formula; space group; theory; remark; ΔHf [eV atom⁻¹]; measured
trigonal Zn6S2SeTe3; P3m1, trigonal; PBEsol; -; -0.52; -
tetragonal HfSnO4; I4_1md, tetragonal; r²SCAN; -; -2.87; -
Pb4Zr2TiSnO12; I4mm; LDA; -; -2.55; -
auricupride (AuCu3); -; PBE; doubtful: it includes the strain energy of another functional's geometry; -0.03; formation enthalpy = -28.45 kJ/mol (quoted from Orr)
ferroelectric lithium niobate; R3c, rhombohedral; LAK; doubtful: it includes the strain energy of another functional's geometry; -2.77; formation enthalpy = -1365.2 kJ/mol (hexagonal, 298 K)
monoclinic Ir4ZnAlB4; C2/m, monoclinic; r²SCAN; -; -0.41; -
trigonal TiMo3Fe8; P3m1, trigonal; r²SCAN; doubtful: it includes the strain energy of another functional's geometry; 0.37; -
monoclinic IrCoSi2; P2_1, monoclinic; SevenNet-l3i5 (machine-learned potential); -; -0.58; -